## NbCr$_{6}$SnGe$_{5}$ [P-6m2, No. 187]
SCAN results
remark: doubtful: it includes the strain energy of another functional's geometry
energy of formation: -0.02 eV per atom

## Sc$_{4}$TiO$_{4}$Se$_{4}$ [C2/m, No. 12]
DFT-r2SCAN results
energy of formation: -2.75 eV per atom

## V$_{4}$CrMn$_{3}$ [P4/mmm, No. 123]
GAM results
remark: doubtful: it includes the strain energy of another functional's geometry
energy of formation: -0.01 eV per atom

## HfZrTiPd$_{2}$Ni$_{2}$As$_{4}$ [Pm, No. 6]
PET-OMat-S (machine-learned potential) results
energy of formation: -0.75 eV per atom

## Y$_{3}$Sc$_{4}$N$_{7}$ [I4mm, No. 107]
DFT-HSE06 results
energy of formation: -1.91 eV per atom

## Ta2Rh3 [Fdd2]
r2SCAN+SOC results
remark: doubtful: it includes the strain energy of another functional's geometry
energy of formation: -0.52 eV per atom

## Mg3BeGe4P8 [C2]
DFT-HSE06 results
energy of formation: -0.33 eV per atom

## SrAgCu$_{2}$Sb$_{2}$ [P-3m1, No. 164]
WC results
remark: doubtful: it includes the strain energy of another functional's geometry
energy of formation: -0.30 eV per atom

## TaV5C6 [C2/m]
MS1 results
remark: doubtful: it includes the strain energy of another functional's geometry
energy of formation: -0.43 eV per atom

## NbWPd$_{2}$Si$_{2}$ [P2$_{1}$/m, No. 11]
TM results
remark: doubtful: it includes the strain energy of another functional's geometry
energy of formation: -0.54 eV per atom

## ullmannite-type IrSbS
DFT-PBEsol results
energy of formation: -0.56 eV per atom

## FePt3 [P63/mmc]
DFT-PBEsol results
energy of formation: -0.14 eV per atom
lab value: FePt3 (Pm-3m): formation enthalpy -82.78 kJ/mol (high-temperature direct synthesis calorimetry)

## Au$_{2}$AgPd$_{7}$Sn$_{2}$ [Cm, No. 8]
MS-PBEl results
remark: doubtful: it includes the strain energy of another functional's geometry
energy of formation: -0.29 eV per atom

## Hf$_{5}$Ti$_{3}$Zn$_{2}$ [Amm2, No. 38]
DFT-r2SCAN results
energy of formation: -0.06 eV per atom

## Os$_{3}$Pd$_{4}$ [C2/m, No. 12]
DFT-PBEsol results
energy of formation: 0.18 eV per atom

## BiAs$_{3}$S$_{6}$ [P2$_{1}$/m, No. 11], sheet, layer number N = 1
r2SCAN+D3(BJ) results
energy of formation: -0.19 eV per atom

## Sc$_{3}$TiN$_{4}$ [Pm-3m, No. 221]
DFT (LDA) results
remark: doubtful: it includes the strain energy of another functional's geometry
energy of formation: -2.27 eV per atom

## KAuTe$_{2}$ [P4/mbm, No. 127]
DFT-HSE06 results
energy of formation: -0.58 eV per atom

## Cs3Rb2CuBiSb [R3m]
r2SCAN+D3(BJ) results
remark: doubtful: it includes the strain energy of another functional's geometry
energy of formation: -0.47 eV per atom

## Au$_{5}$Cu$_{6}$Zn [Immm, No. 71]
vdW-DF2 results
remark: doubtful: it includes the strain energy of another functional's geometry
energy of formation: 0.08 eV per atom

## CoSeBr [Pmmn], sheet, 1 layer
DFT (LDA) results
remark: doubtful: it includes the strain energy of another functional's geometry
energy of formation: -0.43 eV per atom

## chalcopyrite LiAlTe$_{2}$
r2SCAN+D3(BJ) results
remark: doubtful: it includes the strain energy of another functional's geometry
energy of formation: -0.83 eV per atom

## BaBrI [P-62m, No. 189]
r2SCAN-L results
energy of formation: -2.40 eV per atom

## BiSb3 [R-3m]
SCAN results
energy of formation: 0.02 eV per atom

## CsTiTe$_{2}$ [C2/c, No. 15]
BEEF-vdW results
remark: doubtful: it includes the strain energy of another functional's geometry
energy of formation: -0.92 eV per atom

## Sn3Cd2S5 [C2/m]
DFT-HSE06 results
energy of formation: -0.42 eV per atom

## Sr$_{4}$NiO$_{6}$ [R-3c, No. 167]
DFT (LDA) results
remark: doubtful: it includes the strain energy of another functional's geometry
energy of formation: -2.57 eV per atom

## LaRhSb2 [P4/nmm]
r2SCAN+D3(BJ) results
energy of formation: -0.96 eV per atom

## Hf2ZrCrN4 [Pmmm]
DFT (LDA) results
remark: doubtful: it includes the strain energy of another functional's geometry
energy of formation: -1.97 eV per atom

## Sc$_{8}$MgZn$_{3}$Ga$_{4}$ [Pm-3m, No. 221]
PET-OMat-S (machine-learned potential) results
energy of formation: -0.47 eV per atom

## Ba$_{4}$Cu$_{8}$TeSe$_{7}$ [Pm, No. 6]
MACE-MPA-0 (machine-learned potential) results
energy of formation: -0.86 eV per atom

## Cr$_{2}$Co [I4/mmm, No. 139]
MACE-MPA-0 (machine-learned potential) results
energy of formation: 0.11 eV per atom